DFT-PBE predicts that the (1 1 0) facet of body-centered cubic gold (11.7 Å thick film) has a work function of 5.20 eV. In the lab, Au (fcc, Fm-3m) shows a work function of 5.2 eV (single crystal, (110) face).
BLYP gives cubic CsO6RbSb2 [Fm-3m, cubic] (remark: doubtful) a density of states within about 0.4 eV of the Fermi level of 0.289 states/eV per atom.
DFT-r2SCAN gives a sheet of rhombohedral Hf2Se6Ti [R-3, rhombohedral] (1-layer) an electron affinity of 5.25 eV.
DFT-PBEsol gives a vanadium-for-Ti substitution in rhombohedral barium titanium oxide (1 of 7 replaced) a substitution energy of 2.48 eV.
HSE06@PBE predicts that the (1 0 0) facet of orthorhombic GaInP2 [Pmn21, orthorhombic] (10.0 Å thick film) has an ionization potential of 5.67 eV.
TPSS predicts that Nb2WV3C3 [R3] has a volume of 12.2 Å³ per atom.
r²SCAN+D3(BJ)-ATM+SOC predicts that B_C (site 2 of 2) in hexagonal hafnium monocarbide [P63mc, hexagonal] (1 of 16 replaced) (remark: doubtful: it includes the strain energy of another functional's geometry) has a substitution energy of 2.91 eV.
DFT-PBE gives orthorhombic Hf4N3 [Fmmm, orthorhombic] a lattice constant a of 6.398 Å, a lattice constant b of 6.402 Å, a lattice constant c of 9.110 Å, a density of 13.46 g/cm³, a mean distance to the nearest neighbour of 2.228 Å and a mean distance from N to its 6 nearest neighbours of 2.258 Å.
DFT-PBE predicts that monoclinic Al2As8GaIn5 [Pm, monoclinic] (remark: doubtful: it includes the strain energy of another functional's geometry) has an energy of mixing from Ga3AlAs4 and In3AlAs4 in the Pm structure of 2.083 meV/atom.
DFT-PBEsol gives P_Ge (3-fold site) in trigonal C4Ge2Si5Sn [P3m1, trigonal] (P doping level: 25%) a density of states within about 0.4 eV of the Fermi level of 0.236 states/eV per atom.
WC gives tetragonal AsIn4P2Sb [P-42m, tetragonal] (remark: doubtful: it includes the strain energy of another functional's geometry) an energy of mixing from In4P3Sb and In4As3Sb in the P-43m structure of 1.898 meV/atom.
SevenNet-l3i5+D3(BJ) (machine-learned potential) gives orthorhombic AlGa3InN8Y3 [C222, orthorhombic] (remark: doubtful: the cell and its end members may not have kept one structure) an energy of mixing from Y3In4AlN8 and Y3Ga4AlN8 in the C222 structure of 1.714 meV/atom.
PW91 gives the (1 0 0) facet of tetragonal Al5Cd2 [I4/mmm, tetragonal] (7.4 Å thick film) a calculated band gap of 0.00 eV.
rSCAN predicts that a neutral Al-on-Ca antisite in C15 CaAl2 [Fd-3m] (24-atom cell) has a density of states within about 0.4 eV of the Fermi level of 0.469 states/eV per atom.
vdW-DF-cx gives alpha-MoO3 [Pnma] a mean electron mass of 0.91 electron masses.
DFT-PBE gives the (10-11) facet of mitrofanovite Pt3Te4 [R-3m, rhombohedral] (6.9 Å thick film) a calculated band gap of 0.00 eV. Experimentally, bulk Pt3Te4 (trigonal layered mitrofanovite, R-3m) has a band gap of 0 eV (metallic, no gap).
PET-OMAD-S (machine-learned potential) predicts that the (1 1 1) facet of Cu3Au-type NaPb3 (8.4 Å thick film) has a surface energy of 0.36 J/m².
r²SCAN+D4 predicts that O_i^{×} in monoclinic MgO3Zn2 [Cm, monoclinic] (36-atom supercell) has a calculated widest gap near the Fermi level of 2.189 eV and a calculated gap between filled and empty levels of 2.189 eV. In the lab, MgO3Zn2 (alloy, P63mc) shows a band gap of 3.99 eV (film, optical transmission).
DFT-PBE gives Zn_Al in rhombohedral AlCu2InO4 [R-3m, rhombohedral] (1 of 4 replaced) (remark: doubtful: it includes the strain energy of another functional's geometry) a substitution energy of 3.79 eV.
DFT-PBEsol gives ZrSiC2 [P3m1] a lattice constant a of 3.299 Å, a lattice constant c of 11.16 Å, a density of 4.527 g/cm³, a mean distance to the nearest neighbour of 1.988 Å and a shortest distance between two atoms of 1.887 Å.
DFT (LDA) gives a (101) film of NiRu (t_film ≈ 8 Å, surface ∥ parent {111}_cubic) a density of states within about 0.2 eV of the Fermi level of 1.490 states/eV per atom.
DFT-PBEsol predicts that rhombohedral C2ScTa [R-3m, rhombohedral] has a lowest optical phonon at the zone centre (negative if imaginary) of 193.3 cm⁻¹.
DFT-PBE gives monoclinic HfO8Ti2V [Pm, monoclinic] a net moment of 0.08 μB per atom.
SevenNet-l3i5 (machine-learned potential) predicts that V_Pb^{×} in tetragonal As2PbPd2 [P4/nmm, tetragonal] (relative to the pure elements, supercell of 30 atoms) (remark: doubtful: it relaxed to a cell whose proportions differ from the given one's by over 8%) has a defect formation energy of 0.54 eV.
DFT-PBEsol predicts that Co2P [Pnma] has a lattice constant a of 5.411 Å, a lattice constant b of 3.469 Å, a lattice constant c of 6.532 Å, a density of 8.064 g/cm³, a mean distance to the nearest neighbour of 2.164 Å and a shortest distance between two atoms of 2.127 Å. Experimentally, Co2P (Pnma) has a = 5.646, b = 3.513, c = 6.608 Å (diffraction, on the paper's own axes) and a density of 7.55 g/cm³ (X-ray).
DFT-PBE predicts that V_Os^{×} in tetragonal CsO6Os2 [I41/amd, tetragonal] (36-atom supercell) has a density of states within about 0.4 eV of the Fermi level of 0.480 states/eV per atom.
r²SCAN+D3(BJ)-ATM gives Bi_Te (site 2 of 2) in monoclinic Mg4S3Te [Pm, monoclinic] (1 of 4 replaced) (remark: doubtful: it includes the strain energy of another functional's geometry) a substitution energy of 2.66 eV.
DFT (LDA) gives CdI2-type platinum(IV) oxide a calculated band gap of 1.19 eV. Experimentally, PtO2 (P-3m1) has a band gap of 1.3 eV (film, optical).
PBE+U predicts that the (10-10) surface of wurtzite ZnO [P63mc] (11.2 Å film) has an electron affinity of 4.73 eV. Experiment gives it an electron affinity of 4.6 eV ((10-10) face).
revTPSS predicts that a sheet of 1T-SSeSn (number of layers: 4) has a mean electron mass of 0.35 electron masses.
DFT-PBE gives LaYNb2O8 [C2] a calculated widest gap near the Fermi level of 3.539 eV and a calculated gap between filled and empty levels of 3.539 eV.
DFT-r2SCAN gives the (11-20) facet of hexagonal AgLaO2 [P63/mmc, hexagonal] (7.7 Å thick film) (remark: doubtful: it includes the strain energy of another functional's geometry) a surface energy of 0.75 J/m².